DFT results

## BaCaMnO<sub>4</sub> [No. 42]
HLE16 results
largest spin moment on one atom: 3.348 μB

## ScInGaTiO<sub>6</sub> [No. 146], cell parameters taken from ScInGaCrO<sub>6</sub>
DFT (LDA) results
density of states within about 0.2 eV of the Fermi level: 0.536 states/eV per atom
spin polarisation near the Fermi level: 92.22 %
largest spin moment on one atom: 0.723 μB

## Mg<sub>2</sub>CdZn<sub>2</sub>Se<sub>5</sub> [No. 119]
PET-OMat-S (machine-learned potential) results
elastic constant C44: 25.53 GPa
Poisson's ratio (Hill average): 0.324
longitudinal speed of sound in a polycrystal: 4.109 km/s
transverse speed of sound in a polycrystal: 2.095 km/s
elastic Debye temperature: 235.5 K

## Na<sub>2</sub>SrBe<sub>2</sub>F<sub>8</sub> [No. 166], strained +1.2% in shear between [11-20] and [1-100]
DFT-PBEsol results
remark: doubtful: the cell's symmetry or starting geometry may have kept it from a lower structure
hole mass (harmonic mean over directions): 4.383 m_e
energy relative to the unstrained cell: -0.251 meV/atom

## Ca<sub>2</sub>NiCd<sub>3</sub>Ga<sub>4</sub> [No. 115]
rVV10 results
remark: doubtful
density of states within about 0.2 eV of the Fermi level: 0.459 states/eV per atom

## TlPb<sub>2</sub>F<sub>5</sub> [No. 139]
DFT (LDA) results
remark: doubtful: it includes the strain energy of another functional's geometry
formation energy: -2.23 eV per atom

## CsHTe [No. 11], under 2 GPa
DFT-HSE06 results
volume: 31.4 Å³ per atom

## BiSb<sub>3</sub>SeTe<sub>5</sub>, 2D form
HSE06@PBE results
calculated band gap: 1.09 eV

## TiAu4 [Pnma]
PET-MAD-S 1.6 (machine-learned potential) results
shear modulus (Hill average): 38.76 GPa
Young's modulus (Hill average): 105.8 GPa
energy relative to the I4/m structure: 6.12 meV/atom
Poisson's ratio (Hill average): 0.365
longitudinal speed of sound in a polycrystal: 3.355 km/s
transverse speed of sound in a polycrystal: 1.546 km/s

## Mg<sub>2</sub>MnSe<sub>3</sub> [No. 44], ferromagnetic alignment
DFT-HSE06 results
largest spin moment on one atom: 4.475 μB

## Au2AsPS8 [P-4]
MACE-MPA-0 (machine-learned potential) results
lowest optical phonon at the zone centre (negative if imaginary): 38.21 cm⁻¹

## MnAu<sub>2</sub> [No. 12]
DFT-PBEsol results
density of states within about 0.2 eV of the Fermi level: 0.498 states/eV per atom
largest spin moment on one atom: 3.843 μB
experiment: MnAu2 (CaC2 type, I4/mmm): ordered moment 3 μB (for Mn)

## TlAlF<sub>6</sub> [No. 148]
DFT-HSE06 results
calculated band gap: 5.49 eV

## Mg<sub>2</sub>Zn<sub>2</sub>TeS<sub>3</sub> [No. 8]
rMS-RPBEl results
remark: doubtful: it includes the strain energy of another functional's geometry
formation energy: -0.95 eV per atom

## MgAg<sub>2</sub>SiS<sub>2</sub>Se<sub>2</sub> [No. 5]
PET-MAD-S 1.6 (machine-learned potential) results
lowest optical phonon at the zone centre (negative if imaginary): 41.85 cm⁻¹

## CrCd<sub>3</sub> [No. 221]
LAK results
remark: not the ground state
calculated band gap: 0.00 eV

## FeCo2B [Pnma], +2.4% biaxial strain in the (010) plane
DFT-r2SCAN results
magnetic moment: 1.41 μB per atom

## NbCo [Pmma]
HISS results
volume: 13.8 Å³ per atom

## CoCu<sub>2</sub>In<sub>3</sub> [No. 164]
PET-OMat-S (machine-learned potential) results
bulk modulus: 91 GPa

## MnAl [No. 221], uniaxial strain ε = +1.5% along [111]
DFT-r2SCAN results
density of states within about 0.2 eV of the Fermi level: 0.509 states/eV per atom
mean Fermi velocity: 5.657 10⁵ m/s
spin polarisation near the Fermi level: -37.05 %
largest spin moment on one atom: 3.205 μB
experiment: unstrained MnAl (τ, P4/mmm): ordered moment 1.94 μB (for Mn)

## CoFeBi2O8 [Cmmm], +2.25% biaxial strain in the (100) plane, other dimensions held
DFT-PBEsol results
magnetic moment: 0.38 μB per atom

## Co<sub>5</sub>Mn<sub>2</sub> [No. 12], cell parameters taken from Co<sub>5</sub>Pd<sub>2</sub>
DFT-PBEsol results
remark: doubtful
magnetic moment: 1.77 μB per atom

## SiN2 [Pa-3], +2.4% uniaxial strain along [001], other dimensions held
r²SCAN+rVV10 results
electron effective mass: 0.61 electron masses

## monoclinic LaTaO<sub>4</sub> [No. 14]
DFT-PBEsol results
volume: 13.4 Å³ per atom
experiment: volume 13.58 Å³/atom (diffraction)

## W<sub>2</sub>S<sub>3</sub>Se [No. 8]
r²SCAN+D3(BJ) results
hole mass (harmonic mean over directions): 0.693 m_e

## GaAl<sub>4</sub>BP<sub>6</sub> [No. 156]
DFT-HSE06 results
electron effective mass: 0.24 electron masses

## MoCr4Zn [F-43m]
DFT-HSE06 results
volume: 12.4 Å³ per atom

## CuSb [No. 11]
optB88-vdW results
calculated band gap: 0.00 eV

## SrMgZnSi<sub>2</sub> [No. 131]
DFT-r2SCAN results
bulk modulus: 62 GPa

## Mn<sub>2</sub>Fe<sub>3</sub>Sn<sub>3</sub> [No. 47]
SevenNet-0 (machine-learned potential) results
volume: 15.6 Å³ per atom

## RbVBr<sub>6</sub> [No. 216], cell parameters taken from CsVBr<sub>6</sub>
DFT-PBEsol results
onset of strong absorption (10 per μm): 0.788 eV
reflectance at 589 nm: 4.810 %
refractive index at 589 nm: 1.556
extinction coefficient at 589 nm: 0.072
refractive index at 193 nm: 1.766
extinction coefficient at 193 nm: 0.145

## URh2Ge2 [I4/mmm], +2.4% uniaxial strain along [100], other dimensions held
DFT (LDA) results
calculated band gap: 0.00 eV
experiment: unstrained URh2Ge2 (phase not stated): band gap 0 eV (a metal, no gap)